Calculated properties

Calculations on NbMoCo4 (F-43m) with GGA-PBEsol yield an a-axis lattice constant of 6.596 Å.
With r²SCAN, we obtain for SnGeSi₄ (P1̄, no. 2) a calculated widest gap in the density of states around EF of 0.647 eV and a calculated energy separation between the highest filled and lowest empty states of 0.647 eV.
With GGA-PBE, we obtain for the (110) facet of B2 cobalt aluminide (Pm3̄m, no. 221) (10.0 Å slab) a DOS near EF (about ±0.2 eV) of 0.587 states/eV per atom.
Calculations on neutral V(Si) in MoSiC₂ (P6₃mc, no. 186) (periodic cell with 32 atoms) with GGA-PBE yield a DOS near EF (about ±0.4 eV) of 0.395 states/eV per atom.
With r²SCAN, we obtain for the (001) facet of ZrOSe (P2₁3, no. 198) (8.7 Å slab) a surface formation energy of 1.22 J m-2.
Calculations on the (112̄0) facet of ordered In₀.₅Al₀.₅N (P3m1, no. 156) (8.3 Å slab) with MACE-MPA-0 (machine-learned potential) yield a surface formation energy of 1.31 J m-2.
With GGA-PBEsol, we obtain for Na₃In₂CoO₆ (C2/m, no. 12) a calculated minimum direct band gap of 1.357 eV.
Calculations on S(Se) (6-fold site) in a sheet of ordered Sb₂Se₁.₅Te₁.₅ (on 1 of 6 sublattice sites) with DFT-LDA yield a valence band maximum below the vacuum level of 5.37 eV.
With PW91, we obtain for a thin film exposing the (100) face of titanium monosilicide (~7 Å thick, outermost Ti replaced by Zr) a calculated band gap of 0.00 eV.
With DFT-LDA, we obtain for TiSnO₄ (P6₃mc, no. 186) (remark: doubtful: the cell and its end members may not have kept one structure) a mixing energy relative to TiO₂ and SnO₂ in the P63/mmc structure of -43.62 meV atom⁻¹.
Calculations on Pb₂SnS₂Se (Cm, no. 8) with GGA-PBE (remark: without LO-TO splitting) yield a highest phonon wavenumber at q = 0 (without LO–TO splitting) of 224 cm⁻¹.
With r²SCAN, we obtain for the (100) facet of ordered FeGe₀.₅Si₀.₅ (P2₁, no. 4) (13.7 Å slab) a total magnetic moment per atom of 0.87 Bohr magnetons per atom.
Calculations on ordered In₀.₂₅Ga₀.₇₅As (P3m1, no. 156) with GGA-PBEsol yield a formation energy of -0.25 eV/atom.
Calculations on Sb(Zn) (site 4 of 4) in BeZn₄SeTe₄ (Cm, no. 8) (on 1 of 12 sublattice sites) with revPBE (remark: doubtful: it includes the strain energy of another functional's geometry) yield an energy of substitution of 2.68 eV.
With PET-OMAD-S (machine-learned potential), we obtain for SbSe₃ (P4/mmm, no. 123) a volume of 23.5 Å3/atom.
With PBE+D3(BJ), we obtain for a free-standing 2D crystal of BiSb₃Se₂Te₄ (Cm, no. 8) (number of layers: 2) a conduction band minimum below the vacuum level of 4.42 eV.
With r2SCAN+D3(BJ), we obtain for a free-standing 2D crystal of PbCdTe₂ (R3m, no. 160) (layer count 1) (remark: doubtful) a valence band maximum below the vacuum level of 5.61 eV.
With DFT-LDA, we obtain for In3PAs2 (C2) a Hill shear modulus of 29.94 GPa, a Young's modulus (Voigt–Reuss–Hill average) of 77.74 GPa, a ν (Hill average) of 0.298, a HV (empirical estimate) of 4.521 GPa, a longitudinal sound speed in the polycrystalline material of 4.342 km/s and a polycrystalline shear wave velocity of 2.328 km/s.
Calculations on the (112̄0) facet of Ru₃Cu (P6̄m2, no. 187) (8.1 Å slab) with GGA-PBEsol (remark: doubtful: it includes the strain energy of another functional's geometry) yield a surface formation energy of 3.18 J m-2.
Calculations on Pd₃Pt₅Ge₄Si₄ (Cm, no. 8) with r²SCAN yield a DOS near EF (about ±0.4 eV) of 0.260 states/eV per atom.
Calculations on neutral Al(In) (site 2 of 3) in ordered In₁.₅Al₀.₅O₃ (R3, no. 146) (periodic cell with 40 atoms) with HSE06@PBE yield a calculated widest gap in the density of states around EF of 3.046 eV and a calculated energy separation between the highest filled and lowest empty states of 3.046 eV.
Calculations on orthorhombic CsPbBr3 (Pnma) with GGA-PBEsol yield a volume of 36.7 Å3/atom. Measurements on it find a volume of 39.83 Å³/atom (diffraction).
Calculations on the (112̄0) facet of ordered Ga₀.₇₅Al₀.₂₅N (P3m1, no. 156) (6.3 Å slab) with GGA-PBEsol yield a valence band maximum below the vacuum level of 5.92 eV.
Calculations on Sn(Ga) (site 1 of 2) in InGa₂Bi₃ (P3m1, no. 156) (doped with 12.5% tin) with GGA-PBEsol yield a DOS near EF (about ±0.4 eV) of 0.161 states/eV per atom.